Computed values

| Formula | Symmetry | System | Theory | Result | experiment |
|---|---|---|---|---|---|
| RhNi3Ag2 | Amm2, No. 38 | - | r2SCAN+rVV10 | electronic DOS in a window of about ±0.2 eV centered on the Fermi energy 1.089 states/eV per atom; spin polarisation near the Fermi level -74.30 %; maximum local spin moment 0.784 μ_B | - |
| NbSi3C2Ge2 | P-4m2, No. 115 | - | OFR2 | atomic volume 14.6 Å³ per atom | - |
| RhNiCu3Al5 | P4mm, No. 99 | -2% biaxial strain in the (100) plane | SevenNet-0 (machine-learned potential) | atomic volume 13.2 Å³ per atom | - |
| C20H14S2 | P21/c, No. 14 | at 2 GPa | r2SCAN+D3(BJ) | effective mass of electrons 1.47 m_0 | - |
| 2H-CuGaO2 | - | +2% uniaxial strain along [0001] | PBEsol+D3(BJ) | effective mass of electrons 0.44 m_0 | - |
| Ba2SnTe3 | C2/c, No. 15 | at 3 GPa | HSE06 hybrid DFT | longest Sn bond length in the first coordination shell 3.213 Å; relative volume variation -8.040 % | - |
| CsCl-type SrTe | Pm-3m | at 3 GPa | TPSS | effective mass of electrons 0.36 m_0 | - |
| thortveitite-type Sc2Si2O7 | - | - | MS1 | atomic volume 11.7 Å³ per atom | volume = 11.47 Å³/atom (diffraction) |
| ordered Ba0.5Ca0.5TiO3 | Pmm2, No. 25 | - | GW (G0W0@PBE) | calculated band gap 3.98 eV | - |
| Ge7Si | Cm | - | HSE06@PBE | calculated band gap 0.82 eV | - |
| TaVMn | Imma, No. 74 | - | PBEsol+DMFT | highest long-lived on-site d-electron moment in the paramagnetic (PM) phase 0.505 μ_B; max. instantaneous d moment 2.033 μ_B; quasiparticle mass renormalization 1.396 | - |
| LaCe2Sn3Bi6 | C2/m, No. 12 | +3% uniaxial strain along [010], other dimensions held | MACE-MPA-0 (machine-learned potential) | strain energy 4.081 meV/atom; σ (uniaxial, tension positive) 1.382 GPa | - |
| Cs2AgBr7 | I4/mmm, No. 139 | on the lattice of Rb2AgBr7 | LAK | effective mass of electrons 0.23 m_0 | - |
| AuAg6 | R-3m | at 7.5 GPa | OFR2 | atomic volume 16.0 Å³ per atom | - |
| Cd2Zn4S5Te | P3 | - | r2SCAN meta-GGA | ρ 4.711 g cm⁻³; average nearest-neighbor distance ⟨d_NN⟩ 2.398 Å; unit-cell edge length a 6.945 Å; lattice parameter c 6.534 Å; mean radius of the first coordination shell around the cadmium site 2.541 Å | - |
| orthorhombic MoB | - | -0.5% biaxial strain in the (100) plane | PET-MAD-S 1.6 (machine-learned potential) | strain energy 0.799 meV/atom; average in-plane normal stress (+ tensile, − compressive) -2.414 GPa | - |